Simulation summary

According to LAK, TiNbN2 in P4/mmm (+1.6% biaxial strain in the (001) plane) has an electronic DOS in a window of about ±0.2 eV centered on the Fermi energy of 0.473 states/eV per atom and a Fermi-surface average of vF of 7.758 10⁵ m/s. At the MACE-MPA-0 (machine-learned potential) level, ScZn2SbO6 in R3, no. 146 shows an arithmetic mean of the Voigt and Reuss shear moduli of 72.25 GPa, a Young's modulus E in the Hill approximation of 188.2 GPa, a second-order elastic constant C11 of 276.0 GPa, a second-order elastic constant C12 of 123.5 GPa, a second-order elastic constant C13 of 101.5 GPa and a second-order elastic constant C33 of 233.0 GPa. According to r2SCAN+D3(BJ), C3H6NSb in C2/c, no. 15 (remark: doubtful) has an atomic volume of 11.7 Å^3/atom. In the lab, it shows a volume of 12.48 Å³/atom (173 K, diffraction). At the vdW-DF-cx+SOC level, Sc4ZrFe5 in P4/mmm, no. 123 shows an electronic DOS in a window of about ±0.2 eV centered on the Fermi energy of 1.252 states/eV per atom, a highest spin magnetic moment among all atomic sites of 0.954 μ_B and a largest orbital moment magnitude on any atom of 0.060 μ_B. At the GGA-PBEsol level, Ag12CuIn3 in P4/mmm, no. 123 (+2.4% strain along the [110] axis, no transverse cell relaxation) (remark: doubtful) shows a strain energy per atom of 4.801 meV atom⁻¹. At the TASK level, NbWS2Se2 in Pm, no. 6 shows an electronic DOS in a window of about ±0.4 eV centered on the Fermi energy of 0.319 states/eV per atom. At the GGA-PBEsol level, Ga5AlN4As2 in Cm, no. 8 shows an atomic volume of 14.3 Å^3/atom. According to r²SCAN, Sr2Au2PAs in P-6m2, no. 187 (under uniaxial strain of +2.4% in the [11-20] direction) has an a of 4.420 angstrom, a length of lattice vector c of 8.479 angstrom, a D_calc of 7.694 g/cm^3, a mean NN distance of 2.788 angstrom, a shortest bond length from Sr to its first coordination sphere of 3.265 angstrom and a maximum distance from Sr to its first-shell neighbors of 3.378 angstrom. At the rev-vdW-DF2 level, Ba5Ga6 in P-6m2, no. 187 shows an electronic DOS in a window of about ±0.4 eV centered on the Fermi energy of 0.602 states/eV per atom. At the r²SCAN level, MoCoPt2 in Pmm2, no. 25 (moments alternating up-down-up-down) shows a magnetic moment of 0.00 Bohr magnetons per atom. At the PET-MAD-S 1.6 (machine-learned potential) level, Y5Zr3N8 in R-3m shows a lowest Γ-point phonon frequency excluding acoustic modes (imaginary reported as negative) of 140.0 cm^-1. At the GGA-PBEsol level, La2MoO6 in I-42m, no. 121 (under an applied pressure of 12 GPa) shows a threshold energy for strong absorption (10 per micrometer) of 4.096 eV, a spectral reflectance at 589 nm of 16.17 %, a n at 589 nm of 2.345, an extinction coefficient k at 589 nm of 0.000, a n at 193 nm of 2.385 and an extinction coefficient k at 193 nm of 1.458. At the vdW-DF-cx level, In4HgS3 in P2/c, no. 13 shows an electronic DOS in a window of about ±0.4 eV centered on the Fermi energy of 0.296 states/eV per atom. According to PBEsol+D3, CO2 in P42/mnm, no. 136 (under an applied pressure of 1 GPa) (remark: doubtful) has a hole effective mass (harmonic mean over directions) of 2.610 mₑ. At the MACE-MPA-0 (machine-learned potential) level, LaTaN2O in P21/c, no. 14 shows a K0 of 188 GPa. At the WC level, FeCoPtAu5 in Pmm2, no. 25 shows a magnetic moment of 0.63 Bohr magnetons per atom. According to SevenNet-0 (machine-learned potential), Mg6Pd2AlGa in Pmm2, no. 25 (under uniaxial strain of -0.5% in the [010] direction) (remark: doubtful: it relaxed to a cell whose proportions differ from the given one's by over 8%) has a strain energy per atom of 0.062 meV atom⁻¹ and a uniaxial tensile stress (negative in compression) of -0.207 GPa. At the r2SCAN+D3(BJ) level, C10H5ClO3 in P-1, no. 2 (under an applied pressure of 6 GPa) shows a maximum distance from Cl to its first-shell neighbors of 1.723 angstrom and a ΔV/V0 of -18.94 %. At the MGGAC level, Zr2WTiTe8 in C2/m, no. 12 shows an electronic DOS in a window of about ±0.4 eV centered on the Fermi energy of 0.515 states/eV per atom. At the r²SCAN level, Ag2CuIn4 in C2/m shows a ΔEf of -0.03 eV per atom. At the MEAM (force field) level, MnFe2 in Fmmm, no. 69 (under biaxial strain of +0.8% in the (001) plane) shows a strain energy per atom of 1.478 meV atom⁻¹ and an avg. in-plane stress (+ = tension) of 2.440 GPa. At the rigid-ion Morse (force field) level, cubic perovskite SrSiO3 (under biaxial strain of -1.5% in the (001) plane) shows a strain energy per atom of 2.423 meV atom⁻¹ and an avg. in-plane stress (+ = tension) of -2.538 GPa. At the r²SCAN level, Mg2Cu4SiGeS6Se2 in Cm (at 10 GPa) shows an a of 9.991 angstrom, a b-axis length of 7.542 angstrom, a length of lattice vector c of 7.519 angstrom, a D_calc of 4.419 g/cm^3, a mean NN distance of 2.203 angstrom and a shortest bond length from Mg to its first coordination sphere of 2.364 angstrom. At the GGA-PBEsol level, Cu2Ag7 in P-31m, no. 162 (under an applied pressure of 6 GPa) shows an electronic DOS in a window of about ±0.2 eV centered on the Fermi energy of 0.235 states/eV per atom.